Calculated properties

A (0001) film of NbSi2 (about 9 Å thick, with Ta for the outermost Nb) was studied in DFT-r2SCAN, where its density of states within about 0.2 eV of the Fermi level equals 0.707 states/eV per atom. Within DFT-PBE, Ru3IrO8 [Pmmm, #47] is found to have an energy of formation of -0.97 eV/atom. Within PW91, the (001) surface of Pb [Fm-3m] (9.8 Å film) is found to have a theoretical band gap of 0.00 eV. In experiments on bulk Pb (Fm-3m), the band gap is 0 eV (a metal, no gap). Within MACE-MPA-0 (machine-learned potential), KAlTi2O6 [Amm2, #38] is found to have a volume of 16.8 Å³/atom.